First-principles data

| crystal | symmetry | system | method | result | observed |
|---|---|---|---|---|---|
| ordered PbS0.5Se0.5 | P3m1, no. 156 | - | DFT-PBEsol | elastic constant C44 11.89 GPa | - |
| WVN2 | P-6m2, no. 187 | - | PET-OMAD-S (machine-learned potential) | elastic constant C44 184.4 GPa; Poisson's ratio νH in the Hill approximation 0.260; aggregate compressional wave velocity VP 7.118 km/s; S-wave velocity of the polycrystalline material 4.056 km/s; Debye temperature (elastic) 638.2 K | - |
| NaNCO | R3m, no. 160 | at 5 GPa | DFT-PBEsol | elastic constant C44 -19.05 GPa | - |
| B1 AgCl | - | at 2 GPa | DFT-PBEsol | elastic constant C44 3.22 GPa; Poisson's ratio νH in the Hill approximation 0.444 | AgCl (Fm-3m) at ambient pressure: C44 = 6.22 GPa (single crystal); AgCl (cerargyrite, Fm-3m) at ambient pressure: Poisson's ratio = 0.41 |
| TiHfCN | P4/mmm, no. 123 | - | SevenNet-0 (machine-learned potential) | elastic constant C44 107.3 GPa; Poisson's ratio νH in the Hill approximation 0.273; aggregate compressional wave velocity VP 7.009 km/s; S-wave velocity of the polycrystalline material 3.917 km/s; Debye temperature (elastic) 582.1 K | TiHfCN (alloy, Fm-3m): Poisson's ratio = 0.21 (sound velocity) |
| ZrPtGe | F-43m | - | DFT-PBEsol | elastic constant C44 78.95 GPa; Poisson's ratio νH in the Hill approximation 0.321; aggregate compressional wave velocity VP 4.878 km/s; S-wave velocity of the polycrystalline material 2.507 km/s; Debye temperature (elastic) 312.2 K | - |
| MoTi2N3 | I4/mmm, no. 139 | - | PET-OMAD-S (machine-learned potential) | elastic constant C44 77.59 GPa; Poisson's ratio νH in the Hill approximation 0.309; aggregate compressional wave velocity VP 7.978 km/s; S-wave velocity of the polycrystalline material 4.191 km/s; Debye temperature (elastic) 658.7 K | - |
| BeZnSeTe | P3m1, no. 156 | - | PET-OMat-S+D3(BJ) (machine-learned potential) | elastic constant C44 24.69 GPa; Poisson's ratio νH in the Hill approximation 0.281; aggregate compressional wave velocity VP 4.458 km/s; S-wave velocity of the polycrystalline material 2.460 km/s; Debye temperature (elastic) 290.5 K | - |
| chalcopyrite AgAlTe2 | - | - | PET-OMAD-S (machine-learned potential) | elastic constant C44 22.30 GPa; maximum zone-centre vibrational frequency of the computational cell 309.4 cm⁻¹; Poisson's ratio νH in the Hill approximation 0.346; aggregate compressional wave velocity VP 3.582 km/s; S-wave velocity of the polycrystalline material 1.739 km/s; Debye temperature (elastic) 187.2 K | - |
| xenotime YPO4 | I41/amd | - | PET-OMAD-S (machine-learned potential) | elastic constant C44 72.22 GPa; Poisson's ratio νH in the Hill approximation 0.301; aggregate compressional wave velocity VP 7.330 km/s; S-wave velocity of the polycrystalline material 3.908 km/s; Debye temperature (elastic) 569.6 K | - |
| Cd2HgSeTe2 | I-4m2, no. 119 | - | DFT-PBEsol | elastic constant C44 20.64 GPa; Poisson's ratio νH in the Hill approximation 0.356; aggregate compressional wave velocity VP 3.134 km/s; S-wave velocity of the polycrystalline material 1.483 km/s; Debye temperature (elastic) 156.1 K | - |
| Ga2AlPN2 | I-4m2 | - | DFT-PBEsol | elastic constant C44 97.15 GPa; Poisson's ratio νH in the Hill approximation 0.270; Vickers hardness (empirical model) 11.70 GPa; aggregate compressional wave velocity VP 7.296 km/s; S-wave velocity of the polycrystalline material 4.094 km/s; Debye temperature (elastic) 569.8 K | - |